Calculated properties

NbRu6Ga5 (Cmmm)
functional: DFT-r2SCAN
Re(ε) at 633 nm: 11
Im(ε) at 633 nm: 12

orthorhombic Sc5SbTe4 (Immm), 121Sb Mössbauer effect
functional: r²SCAN+rVV10
Sb Mössbauer shift δ (w.r.t. InSb): 1.66 mm/s
quadrupole coupling eQV_zz at the Sb site: -1.13 mm/s
EFG Vzz (Sb): 2.57 ×10²¹ V/m²
antimony electric field gradient (EFG) asymmetry parameter: 0.33

monoclinic C4H18CaCl2O8 (C2/c)
functional: r²SCAN+rVV10
average volume per atom: 9 Å3/atom
observed: volume 9.49 Å³/atom (293 K, diffraction)

CdPd3O4 (Pm-3n)
functional: DFT-r2SCAN
mean Bader effective charge QB of Cd: 1.34 e
mean Bader effective charge QB of Pd: 0.86 e
mean Bader effective charge QB of O: -0.98 e

monoclinic vanadium nickel boride (VNi8B2) (C2/m)
functional: DFT-r2SCAN
vanadium 3d occupation number per atom: 3.9
centroid of the occupied V 3d PDOS (EF = 0): -2.58 eV
nickel 3d occupation number per atom: 8.8
centroid of the occupied Ni 3d PDOS (EF = 0): -2.15 eV
boron 2p occupation number per atom: 2.8
centroid of the occupied B 2p PDOS (EF = 0): -4.69 eV

tetragonal intermetallic Ba2Au3Sn4Bi (P-4m2)
functional: DFT-r2SCAN
interband imaginary permittivity ε″ at 0.5 eV: 70
interband imaginary permittivity ε″ at 0.75 eV: 43
interband imaginary permittivity ε″ at 1 eV: 30
interband imaginary permittivity ε″ at 1.25 eV: 24
interband imaginary permittivity ε″ at 1.5 eV: 26
interband imaginary permittivity ε″ at 2 eV: 20

orthorhombic intermetallic Zr4Cu3Ga (Pmm2)
functional: DFT-r2SCAN
G: 37.8 GPa
modulus of elasticity in tension: 103 GPa
Poisson's ratio: 0.36
density: 7.25 g/cm^3
bulk modulus: 122 GPa
elastic anisotropy index Aᵁ: 3.2

CuCo3S8 (R-3)
functional: DFT-r2SCAN
fractional change in magnetic moment per fractional change in volume: 1.87
bulk modulus: 108 GPa

monoclinic platinum vanadium sulfide (PtV2S6) (C2/m)
functional: r²SCAN+rVV10
remark: metallic, and in good metals electrons carry most of the heat
bulk-to-shear modulus ratio: 1.78
speed of longitudinal sound waves: 4.14 km/s
transverse wave speed cT: 2.35 km/s
average sound velocity: 2.61 km/s
Debye temperature: 299 K
minimum lattice thermal conductivity κ_min: 0.73 W m-1 K-1

rhombohedral NH4(HF)3F (R3c)
functional: r²SCAN+rVV10
average atomic basin volume of nitrogen from Bader analysis: 14.5 Å³
average atomic basin volume of hydrogen from Bader analysis: 1.8 Å³
average atomic basin volume of fluorine from Bader analysis: 17.4 Å³

tetragonal ordered BaSe0.5S0.5 (I41/amd)
functional: r²SCAN+rVV10
EFG Vzz (S): -0.60 ×10²¹ V/m²
sulfur electric field gradient (EFG) asymmetry parameter: 0.00
S quadrupolar coupling magnitude: 1.01 MHz
highest S NQR frequency: 0.505 MHz

rhombohedral silver manganese palladium chloride (Ag2MnPdCl6) (R3)
functional: DFT-HSE06
size of the largest magnetic moment inside any manganese atomic sphere: 4.43 μ_B
size of the largest magnetic moment inside any palladium atomic sphere: 1.27 μ_B

tetragonal barium zinc aluminum silicide (Ba2Zn4AlSi3) (P-4m2)
functional: DFT-r2SCAN
minimum zinc–silicon bond distance d_min: 2.57 angstrom
minimum zinc–aluminum bond distance d_min: 2.63 angstrom
minimum barium–silicon bond distance d_min: 3.34 angstrom

monoclinic intermetallic Ti2TaW6 (C2/m)
functional: DFT-r2SCAN
width of the hyperbolic region: 0.00 eV
avg. Im ε_inter for λ from 800 to 2500 nm: 54

TlAc2OsO8 (P-1)
functional: DFT-HSE06
calculated bandgap energy: 1.4 eV

tetragonal intermetallic YTiRu2 (P4/mmm)
functional: DFT-r2SCAN
formation energy: -0.5 eV/atom